Simulation summary

## Ge3SSeTe in P3m1, no. 156, -2.25% biaxial strain in the (11-20) plane, other dimensions held
HSE06@PBE results
theoretical direct band gap: 0.729 eV

## ordered Hf$_{0.5}$Ti$_{0.5}$Si$_2$ in Amm2, orthorhombic
PBE results
average volume per atom: 15.4 A^3/atom

## Mg$_3$Mn in Pm-3m, cubic
PBEsol results
average volume per atom: 19.2 A^3/atom

## Na$_3$CuI$_4$ in R-3m, rhombohedral
PBEsol results
remark: doubtful: it includes the strain energy of another functional's geometry
formation energy from the elements: -1.04 eV atom⁻¹

## zinc-blende Sn$_{0.5}$Ge$_{0.5}$, P = 6 GPa
AM05 results
theoretical E$_g$: 0.00 eV

## MnFe$_3$ in Pmm2, orthorhombic, (010) biaxial strain, ε = -1.6%
PET-OMat-S (machine-learned potential) results
average volume per atom: 10.0 A^3/atom

## TiSiC2 in R3m, +1.6% uniaxial strain along [0001]
PET-OMAD-S (machine-learned potential) results
average volume per atom: 11.7 A^3/atom

## cubic Laves phase LaAl$_2$, P = 6 GPa
PBEsol results
unit-cell parameter a: 7.868 Å
theoretical density: 5.261 g/cm3
mean distance to the closest neighbouring atom: 2.942 Å
shortest La–neighbor distance in the first coordination shell: 3.262 Å
maximum first-shell bond length around lanthanum: 3.407 Å
ΔV/V: -7.053 %
experimental value: LaAl2 (Fd-3m) at ambient pressure: a = 8.149 Å (powder XRD), density = 4.74 g/cm³ (X-ray density)

## LiAsCr4O8 in I-4m2, +1% biaxial strain in the (001) plane
vdW-DF results
net spin moment: 0.00 μB/atom

## BaHg in Pm-3m, +2% biaxial strain in the (001) plane, other dimensions held
PBE+D4 results
remark: without LO-TO splitting
highest phonon wavenumber at q = 0 (without LO–TO splitting): 67 cm^-1

## GeZrTi$_2$O$_8$ in Imm2, orthorhombic, lattice fixed to that of HfZrTi$_2$O$_8$
LAK results
conduction-band effective mass: 0.98 m_0

## ordered GaSe$_{0.5}$S$_{0.5}$, freestanding sheet
HSE06@PBE results
theoretical E$_g$: 3.19 eV

## ordered Hf$_{0.25}$Ti$_{0.75}$Si in P2$_1$/m, monoclinic, P21/m ordering, 30% unlike pairs
PBE results
theoretical E$_g$: 0.00 eV

## NbAs in I41md
PBE results
average volume per atom: 17.7 A^3/atom
experimental value: volume = 17.39 Å³/atom (diffraction)

## WTe$_2$, freestanding sheet
r²SCAN results
IP: 4.87 eV

## L10 CuNi
PBE results
lowest zone-center optical phonon frequency (negative if imaginary): 187.8 cm^-1